Formula; Symmetry; Case; Functional; Work function [eV]; lab value
α-iron disilicide; -; (110)-oriented surface, slab thickness = 7.6 Å; DFT (LDA); 5.10; FeSi2 (Cmce): work function = 4.7 eV (film, ultraviolet photoelectron spectroscopy)
Ti3Ru2; P4/mmm; (110) surface, 6.5 Å film; hybrid DFT (HSE06); 4.47; -